DFT results

Experimentally, Sn3La (Pm-3m) has a Young's modulus of 64 GPa (nanoindentation), a C11 of 70.5 GPa (295 K, inelastic neutron scattering), a C12 of 42 GPa (295 K, inelastic neutron scattering) and a C44 of 33.5 GPa (295 K, inelastic neutron scattering). When L12 Sn3La (Pm-3m, #221) is calculated with DFT (PBEsol), the G_H is 27.42 GPa, the E_Hill is 70.34 GPa, the C11 is 78.17 GPa, the C12 is 41.84 GPa, the C44 is 36.13 GPa and the ν_VRH is 0.283.

We ran DFT (PBE) on Fe2NbAs12 (C2/c, #15) and found that its net magnetization is 0.00 Bohr magnetons per atom.

We ran PBE0@PBE on Na2ZrMoO6 (R3) and found that its theoretical direct band gap is 4.524 eV.

When Cu3As (Pm-3m, #221) is calculated with DFT (PBEsol), the DOS near E_F (about ±0.2 eV) is 0.288 states/eV per atom.

We ran rigid-ion Morse (force field) on Ti3SrBa2O9 (Pm, #6) (+2.4% (001) biaxial strain) (remark: doubtful) and found that its volume per atom is 12.9 Å3/atom.

When ReNbTe4 (P3m1) (at 6 GPa) is calculated with rev-vdW-DF2, the relative volume variation is -11.47 %.

We ran DFT (PBEsol) on PbGeSSe (Pmc2_1, #26) (-1.5% biaxial strain in (010), no Poisson relaxation) and found that its directional harmonic mean hole mass ⟨1/m_h*⟩⁻¹ is 0.952 m_0, its energy relative to the unstrained structure is 4.042 meV atom⁻¹ and its average in-plane normal stress (+ tensile, − compressive) is -1.764 GPa.

We ran SevenNet-0 (machine-learned potential) on AuAgS (Cmcm, #63) (remark: without LO-TO splitting) and found that its highest-frequency Γ mode without LO–TO splitting is 227 cm⁻¹.

We ran rev-vdW-DF2 on Cu2PbSnS5 (P3m1) and found that its DOS near E_F (about ±0.2 eV) is 0.697 states/eV per atom.

When Fe9SrAs3P2 (P6_3/mmc, #194) is calculated with DFT (PBE), the volume per atom is 14.1 Å3/atom.

When Sn2RbKO3 (R-3m, #166) is calculated with r2SCAN meta-GGA, the volume per atom is 22.4 Å3/atom.

When Pt3MnO8 (C2/m, #12) (+1.5% (001) biaxial strain) is calculated with DFT (PBE), the net magnetization is 0.25 Bohr magnetons per atom.

We ran DFT (PBEsol) on ordered Cd0.375Zn0.625 (Pmm2, #25) (at a pressure of 6 GPa) and found that its volume per atom is 15.6 Å3/atom.

When Ba2HfZrO6 (P4/mmm) is calculated with DFT (PBEsol), the frequency of the lowest Γ-point optical mode (negative values denote imaginary frequencies) is 80.20 cm⁻¹, the average ε_∞ is 4.828, the polarization-averaged long-wavelength refractive index is 2.197 and the birefringence (n_e − n_o) is -0.001.

We ran PBEsol+U on V2GdLaO6 (P4/mmm, #123) (remark: not the ground state; doubtful) and found that its DOS near E_F (about ±0.2 eV) is 0.626 states/eV per atom and its spin polarization ratio near the Fermi energy is 49.20 %.

We ran DFT (PBE) on 2H-SnS2 (remark: doubtful: it includes the strain energy of another functional's geometry) and found that its energy per atom referenced to the I-42d structure is -63.20 meV atom⁻¹.

When V2SbTe2 (P6_3/mmc, #194) (using the Ni2SbTe2 cell parameters) is calculated with rev-vdW-DF2, the net magnetization is 0.24 Bohr magnetons per atom.

When MgCu2-type V2Zr is calculated with DFT (PBEsol), the frequency of the lowest Γ-point optical mode (negative values denote imaginary frequencies) is 127.5 cm⁻¹.

When PdAu2In3 (R3m) is calculated with PET-MAD-S 1.6 (machine-learned potential), the C44 is 5.09 GPa, the ν_VRH is 0.469, the aggregate compressional wave velocity V_P is 2.890 km s⁻¹, the transverse elastic wave velocity in the polycrystal is 0.699 km s⁻¹ and the Θ_D (elastic) is 84.54 K.

When GeCN2O (P2_1, #4) is calculated with DFT (PBEsol), the volume per atom is 9.5 Å3/atom.

As measured, unstrained SiO2 (P3221) has a volume of 12.55 Å³/atom (diffraction). We ran PET-OMAD-S (machine-learned potential) on SiO2 (I4/mmm) (-2% uniaxial strain along [100]) and found that its volume per atom is 17.5 Å3/atom.

We ran r2SCAN meta-GGA on SnCS4 (C2/m, #12) (remark: doubtful: it includes the strain energy of another functional's geometry) and found that its ΔE_f is 0.11 eV atom⁻¹.

When Al3PSb2 (Imm2, #44) is calculated with PET-OMat-S (machine-learned potential), the volume per atom is 26.7 Å3/atom.

When Cu3Sb2 (Pn-3m, #224) is calculated with DFT (PBEsol), the ΔE_f is 0.29 eV atom⁻¹.